First-principles data

At the DFT-LDA level, chalcopyrite silver gallium ditelluride (remark: without LO-TO splitting) shows a highest phonon wavenumber at q = 0 (without LO–TO splitting) of 209 cm⁻¹.
According to MACE-MPA-0 (machine-learned potential), Tl2CO3 (dithallium carbonate) (space group P63/mcm) has an E_f of -1.2 eV per atom. In the lab, Tl2CO3 (C2/m) shows a formation enthalpy of -700 kJ/mol (298 K).
According to PBE+D3(BJ), ReVS2Te2 (space group P-6m2) has a near-Fermi-level density of states (DOS, window half-width ≈ 0.2 eV) of 0.533 states/eV per atom.
According to LDA (VWN), LaScO3 (lanthanum scandium oxide) (space group P3m1) has a calculated direct band gap of 3.822 eV. Experiment gives LaScO3 (Pnma) a band gap of 6.0 eV (onset of optical conductivity).